Computed values

formula & space group & functional & calculated E$_g$ (direct) [eV] & calculated fundamental gap including spin–orbit effects [eV] & experimental value \\
\hline
scandium orthoniobate & C2/m & DFT-HSE06 & 5.32 & 4.81 & ScNbO4 (monoclinic wolframite-type, P2/c): band gap = 4.8 eV (powder, UV-vis diffuse reflectance) \\